Computed values

Within DFT-LDA, NbTi2TaGe4 [Pmmm] (at 16 GPa) is found to have a DOS within ~0.2 eV of EF of 0.522 states/eV per atom.

PbNbCSn [P3m1] was studied in DFT (PBE), where its DOS within ~0.2 eV of EF equals 0.637 states/eV per atom and its Fermi-surface average of vF equals 4.244 10⁵ m/s.

LuAuGe [P6_3mc] was studied in MS2 (remark: doubtful), where its DOS within ~0.2 eV of EF equals 0.142 states/eV per atom.

Within DFT-LDA, a 2D form of TiSe2 (+3% biaxial strain in its plane) is found to have a DOS within ~0.2 eV of EF of 0.254 states/eV per atom, an E(ε) − E(0) of 14.01 meV atom⁻¹ and a mean normal membrane stress (tension positive) of 2.125 N/m.

L12 MnPt3 [Pm-3m] (at 3 GPa) was studied in DFT (PBE), where its DOS within ~0.2 eV of EF equals 0.809 states/eV per atom, its Fermi-surface average of vF equals 4.106 10⁵ m/s, its spin polarization around the Fermi energy equals 24.59 % and its maximum atom-resolved spin moment equals 3.783 μB. Experimentally, MnPt3 (Pm-3m) at ambient pressure has an ordered moment of 3.6 μB (for Mn).

Ca2FeMoAs4 [P-4m2] (at 6 GPa) was studied in DFT (PBE), where its DOS within ~0.2 eV of EF equals 0.416 states/eV per atom, its spin polarization around the Fermi energy equals 13.90 % and its maximum atom-resolved spin moment equals 2.160 μB.

Within DFT (PBE), α-Ti [P6_3/mmc] (+0.5% biaxial strain in the (0001) plane) is found to have a DOS within ~0.2 eV of EF of 1.095 states/eV per atom, a Fermi-surface average of vF of 2.711 10⁵ m/s, an E(ε) − E(0) of 0.173 meV atom⁻¹ and a mean in-plane normal stress in the tension-positive convention of 0.930 GPa.

Within DFT (PBEsol), IrCu2 [I4/mmm] is found to have a DOS within ~0.2 eV of EF of 0.871 states/eV per atom, a Fermi-surface average of vF of 3.785 10⁵ m/s, a modulus of rigidity (Hill average) of 78.27 GPa, a Hill Young's modulus EH of 210.2 GPa, an elastic tensor component C11 of 346.2 GPa and an elastic tensor component C12 of 173.9 GPa.

NiAs-type MnSb [P63/mmc] was studied in r2SCAN+rVV10, where its DOS within ~0.2 eV of EF equals 0.414 states/eV per atom, its spin polarization around the Fermi energy equals 9.43 % and its maximum atom-resolved spin moment equals 3.652 μB. Measurements on MnSb (P63/mmc) find an ordered moment of 3.3 μB (powder, for Mn, 293 K, form factor extrapolated to H = 0, neutron diffraction).

MnP-type NiSi [Pnma] (+1% biaxial strain in the (001) plane) was studied in rev-vdW-DF2, where its DOS within ~0.2 eV of EF equals 0.256 states/eV per atom.

Within DFT (PBEsol), Ag2SbPS4 [C2/m] (remark: doubtful) is found to have a DOS within ~0.2 eV of EF of 0.099 states/eV per atom.

alpha-NiS [P63/mmc] (started as P-3m1) was studied in DFT (PBEsol), where its DOS within ~0.2 eV of EF equals 0.661 states/eV per atom and its Fermi-surface average of vF equals 3.347 10⁵ m/s.

LiNbO3-type TiFeO3 (+0.75% biaxial strain in the (0001) plane) was studied in DFT-LDA (remark: doubtful), where its DOS within ~0.2 eV of EF equals 0.412 states/eV per atom and its spin polarization around the Fermi energy equals -100 %.

Within DFT (PBE), IrPtSi2 [P2_1/m] (-3.6% biaxial strain in the (001) plane) is found to have a DOS within ~0.2 eV of EF of 0.134 states/eV per atom, an E(ε) − E(0) of 47.28 meV atom⁻¹ and a mean in-plane normal stress in the tension-positive convention of -14.74 GPa.

Cu3Au-type Pt3Cd was studied in r2SCAN meta-GGA, where its DOS within ~0.2 eV of EF equals 0.930 states/eV per atom and its Fermi-surface average of vF equals 4.222 10⁵ m/s.

FeB-type TiB (+6.75% shear strain between [001] and [010]) was studied in revTPSS, where its DOS within ~0.2 eV of EF equals 0.499 states/eV per atom.